K2Th2P3F (space group P-6m2) was studied in GW (G0W0 from r2SCAN), where its calculated band gap Eg equals 1.69 eV.
Within r²SCAN, hexagonal intermetallic AcPdAu (space group P63/mmc) is found to have an intrinsic resistivity at 300 K of 30.5 μΩ·cm.
Within r2SCAN+rVV10, rhombohedral potassium cadmium antimonide (K4CdSb2) (space group R-3m) is found to have a net spin moment of 0.00 Bohr magnetons per atom.
cubic CsNbO3 was studied in r2SCAN+rVV10, where its atomic volume equals 13.9 Å³/atom. Measurements on CsNbO3 (P21/c) find a volume of 18.67 Å³/atom (diffraction).